DFT results

## Ga7PAs4Sb2 (space group R3m)
DFT-r2SCAN results
mass density: 5.234 g cm⁻³
mean nearest-neighbour distance: 2.468 Å
unit cell dimension a: 4.083 Å
length of lattice vector c: 70.04 Å
⟨d⟩ from the Ga site to its 4 NNs: 2.502 Å

## Hf4InSn (space group Cmmm)
PET-MAD-S 1.6 (machine-learned potential) results
remark: without LO-TO splitting
highest optical phonon frequency at Γ: 169 cm^-1

## Ag (space group Im-3m), +2.4% uniaxial strain along [001]
DFT-HSE06 results
mean density of states in a window of roughly ±0.2 eV centred on EF: 0.243 states/eV per atom
avg. Fermi velocity vF: 16.05 10⁵ m/s

## C12H11Cl3CoN6 (space group P-1)
r²SCAN+rVV10 results
mean atomic volume: 11.5 Å³ per atom
measured: volume 11.87 Å³/atom (100 K, diffraction)

## Sr2AlNbO6 (space group P4/mmm), uniaxial [001] strain of -1%
DFT (LDA) results
theoretical smallest valence-to-conduction band gap at the same k-point: 1.148 eV

## ordered Sr0.5Ca0.5As2 (space group C2/m)
AM05 results
mean density of states in a window of roughly ±0.2 eV centred on EF: 0.399 states/eV per atom

## Sc5HfN6 (space group C2/m), -1.5% strain along [100], no Poisson relaxation
DFT-PBEsol results
mean density of states in a window of roughly ±0.4 eV centred on EF: 0.119 states/eV per atom
E_strained − E_unstrained: 3.822 meV per atom
σ_uniaxial (tensile > 0): -7.152 GPa

## Sc4PTe4 (space group I4/m)
DFT-r2SCAN results
mean atomic volume: 26.7 Å³ per atom

## KLiCrO4 (space group I-4), biaxial ε∥ = +2%, (001) plane
MGGAC results
remark: doubtful
hole effective mass (harmonic mean over directions): 6.957 m₀

## AlB4P5 (space group Imm2)
DFT-HSE06 results
theoretical energy band gap: 1.16 eV

## Ti2Ta2CoAl7 (space group Imm2), -0.5% biaxial strain in the (001) plane
PET-OMat-S (machine-learned potential) results
E_strained − E_unstrained: 0.487 meV per atom
mean in-plane normal stress in the tension-positive convention: -1.073 GPa

## Li2Si3O7 (space group Pbcm), -0.8% uniaxial strain along [100]
DFT-PBEsol results
theoretical energy band gap: 5.28 eV

## ZrTiAg8 (space group C2/m)
EAM (force field) results
Voigt–Reuss–Hill shear modulus: 25.41 GPa
Young's modulus E in the Hill approximation: 69.96 GPa
Poisson's ratio (Voigt–Reuss–Hill average): 0.376
polycrystalline longitudinal elastic wave velocity vl: 3.700 km/s
polycrystalline shear wave velocity: 1.647 km/s
Debye temperature from elastic constants: 212.1 K

## CaLa2Ag6 (space group P6/mmm)
PET-OMat-S (machine-learned potential) results
lowest Γ-point phonon frequency excluding acoustic modes (imaginary reported as negative): 59.01 cm^-1

## InGaS3 (space group Cmc21), uniaxial [001] strain of -1%
PET-OMAD-S+D3(BJ) (machine-learned potential) results
E_strained − E_unstrained: 0.701 meV per atom
σ_uniaxial (tensile > 0): -1.062 GPa

## Cd4SSe2Te (space group P4/mmm)
DFT-r2SCAN results
ΔHf: -0.57 eV/atom